When Sr3RuFeO6 [R-3c] is calculated with r2SCAN, the maximum site-projected spin moment is 3.830 μ_B. We ran WC on GaSc2N3 [P3m1] and found that its calculated min. direct gap is 2.491 eV. We ran PBEsol on the Mo-Ir-Co compound Mo$_{2}$IrCo [P3m1, no. 156] (-0.5% biaxial strain in the (0001) plane) and found that its atomic volume is 13.8 Å³/atom. When gallium aluminum oxide (GaAlO$_{3}$) [R3, no. 146] (+2% biaxial strain in the (0001) plane) is calculated with PBE, the calculated electronic band gap is 3.55 eV. In experiments on GaAlO3 (alloy, R-3c), the band gap is 6.45 eV (film, XPS energy-loss onset). When rock-salt sodium hydride (+2.4% uniaxial strain along [001], other dimensions held) is calculated with PBEsol, the mean distance to the closest neighbouring atom is 2.396 angstrom, the shortest Na–neighbor distance in the first coordination shell is 2.396 angstrom and the longest center-to-vertex distance in the Na coordination polyhedron is 2.453 angstrom. We ran PBEsol on the Ag-In-Sn compound Ag$_{3}$In$_{4}$Sn [Pm, no. 6] (-1% uniaxial strain along [001]) and found that its a-axis length is 5.449 angstrom, its b is 4.543 angstrom, its c lattice constant is 7.166 angstrom, its mass per unit volume is 8.450 g/cm³, its mean distance to the closest neighbouring atom is 2.861 angstrom and its shortest In–neighbor distance in the first coordination shell is 2.783 angstrom. When titanium tantalum carbide (TiTaC$_{2}$) [R$\bar{3}$m, no. 166] is calculated with PBE, the atomic volume is 10.7 Å³/atom. When Y$_{2}$Ge$_{2}$Te$_{5}$ [P$\bar{3}$m1, no. 164] is calculated with rVV10, the atomic volume is 32.2 Å³/atom. When HfNb3O8 [Pmmm] (+1.6% biaxial strain in the (001) plane, other dimensions held) is calculated with r2SCAN, the D(E) averaged from about 0.4 eV below to about 0.4 eV above E$_{F}$ is 0.454 states/eV per atom, the energy relative to the unstrained structure is 11.00 meV per atom and the average in-plane stress (tensile positive) is 9.121 GPa. We ran PBE+D4 on hexagonal H$_{4}$NF and found that its ⟨ε$_{∞}$⟩ is 1.783, its n$_{avg}$ (long-wavelength limit, mean over directions) is 1.335 and its linear birefringence (e-ray index minus o-ray index) is 0.001. Experimentally, it has a refractive index of 1.315 (solid, at 589 nm). When rock-salt scandium nitride (-2.4% uniaxial strain along [110]) is calculated with PET-MAD-S 1.6 (machine-learned potential), the energy relative to the unstrained structure is 8.698 meV per atom and the uniaxial stress σ (positive in tension) is -10.40 GPa. When Li2BiNbO6 [R3] (-1.5% biaxial strain in the (0001) plane) is calculated with MACE-MPA-0 (machine-learned potential), the atomic volume is 11.4 Å³/atom.